At the WC level, InSn in P4/mmm (remark: doubtful: it includes the strain energy of another functional's geometry) shows an E_form of 0.00 eV atom⁻¹.
According to r²SCAN+D3(BJ), Hf2TiSnS4Se4 in C2/m has an E_form of -1.28 eV atom⁻¹.
At the PET-OMat-S (machine-learned potential) level, Cd5Sn3Se8 in R-3m (+1.5% biaxial strain parallel to (0001)) shows an atomic volume of 25.7 Å³/atom.
According to PET-MAD-S 1.6 (machine-learned potential), Rb2InBiBr4Cl2 in P1 has a S-wave velocity of the polycrystalline material of 1.083 km s⁻¹ and a θ_D^el of 107.8 K.
At the DFT (r2SCAN) level, SrGe4O9 in C2 (in the unit cell of CaGe4O9) (remark: without LO-TO splitting) shows a highest Γ-point phonon frequency of 929 cm-1.
At the HSEsol level, SrLuCo4Ge4 in Cmmm shows a polycrystalline longitudinal elastic wave velocity v_l of 5.419 km s⁻¹, a S-wave velocity of the polycrystalline material of 3.230 km s⁻¹ and a θ_D^el of 427.5 K.
At the MACE-MPA-0 (machine-learned potential) level, MgHg3ZnTe5 in R3m (+2.4% strain applied along the [11-20] axis) shows an elastic strain energy of 2.397 meV atom⁻¹ and a uniaxial stress σ (positive in tension) of 0.910 GPa.
At the r²SCAN-L level, Ti3Cu2Al in P4/mmm shows an atomic volume of 14.8 Å³/atom.
At the DFT (r2SCAN) level, Pb4SnTe5 in R-3m (-3% biaxial strain parallel to (0001)) (remark: without LO-TO splitting) shows a highest Γ-point phonon frequency of 135 cm-1.
At the PBEsol+DMFT level, Mo2N in R-3m shows a computed E_g of 0.00 eV. Experiment gives Mo2N (phase not stated) a band gap of 0 eV (a metal, no gap).
At the optPBE-vdW level, Si2STeSe2 in Cm shows a computed E_g of 1.39 eV.
At the r²SCAN+SOC level, CaMo2O5 in P21/m (+3% biaxial strain in the (100) plane, other dimensions held) shows a DOS within ~0.4 eV of E_F of 0.434 states/eV per atom.
According to rVV10, HfVSe2Te2 in P2/m has a B_0 of 35 GPa.
At the DFT (PBEsol) level, TiPtSi in F-43m (at 4 GPa) (remark: without LO-TO splitting) shows a highest Γ-point phonon frequency of 308 cm-1.
At the r²SCAN+SOC level, antiperovskite Mn3InN shows a computed E_g of 0.00 eV.
At the HSE06+D3 level, Sb4Se4Br3Cl in P3m1 shows a highest phonon frequency at q = 0 for the cell used in the calculation of 222.2 cm-1 and a SbSeCl–SbSeBr mixing energy (P3m1 endmembers as reference) of 0.556 meV atom⁻¹.
At the r²SCAN+D4 level, CaAl2Te4 in P4/nbm ((001) biaxial strain, ε_∥ = +1%, ε_⊥ = 0) shows a mean high-frequency relative permittivity of 6.828 and a directionally averaged long-wavelength refractive index of 2.613.
According to DFT (PBEsol), Mg2PtCu in P4/mmm (remark: doubtful) has a DOS within ~0.2 eV of E_F of 0.304 states/eV per atom and a Fermi velocity averaged over the Fermi surface of 8.965 10⁵ m/s.
At the r²SCAN+rVV10 level, VHf2S2Se4 in C2 shows an average V-site bond length (6 nearest neighbors) of 2.515 angstrom.
At the DFT (r2SCAN) level, BaAlInO4 in P6_3 shows a mass density of 4.830 g cm⁻³, a mean distance to the closest neighbouring atom of 1.948 angstrom, a unit cell dimension a of 5.448 angstrom, a cell length c of 9.178 angstrom, an average distance between Al and its 4 nearest neighbours of 1.751 angstrom and an average distance between In and its 4 nearest neighbours of 2.034 angstrom.
According to BEEF-vdW, Mn2AlB2 MAB phase has a magnetic moment of 0.14 μB/atom.
According to MACE-MPA-0 (machine-learned potential), MgLa3Y2 in P4/mmm (ε = +1.5% along [110], all other strain components zero) (remark: without LO-TO splitting) has a highest Γ-point phonon frequency of 187 cm-1.
At the DFT (r2SCAN) level, MgPt3In2 in P-3m1 shows a ρλ along the c-axis of 8.871 10⁻¹⁶ Ω m².
At the DFT (r2SCAN) level, BaScCu2Ge2 in P-3m1 shows a ρλ along the c-axis of 33.73 10⁻¹⁶ Ω m².
At the PBE0-1/3 level, ZnCdO2 in P-4m2 shows a computed E_g of 2.87 eV.
According to hybrid DFT (HSE06), SrYScTe4 in P2/m (+1.6% biaxial strain parallel to (001)) has a wavenumber of the lowest-lying optical phonon at the Brillouin zone centre (negative if imaginary) of 47.61 cm-1.
According to DFT (PBEsol), EuCuCoP2 in I-4m2 has a S-wave velocity of the polycrystalline material of 3.168 km s⁻¹ and a θ_D^el of 429.9 K.
At the r²SCAN+D4 level, ZnHg3Se2STe in Pm (remark: doubtful: it includes the strain energy of another functional's geometry) shows a Hg4Se2STe–Zn4Se2STe mixing energy (Pm endmembers as reference) of 7.512 meV atom⁻¹.
At the hybrid DFT (HSE06) level, A15 Ti3Ir shows an atomic volume of 15.5 Å³/atom. Measurements on Ti3Ir (Pm-3n) find a volume of 15.71 Å³/atom (diffraction).
According to DFT (PBEsol), Mg2AlSn in I4/mmm has a B_0 of 51 GPa.
At the DFT (r2SCAN) level, ZrV2B6 in P6/mmm shows an E_form of -0.78 eV atom⁻¹.
According to DFT (PBEsol), AgGaGeSe4 in I-4 has a B_0 of 36 GPa.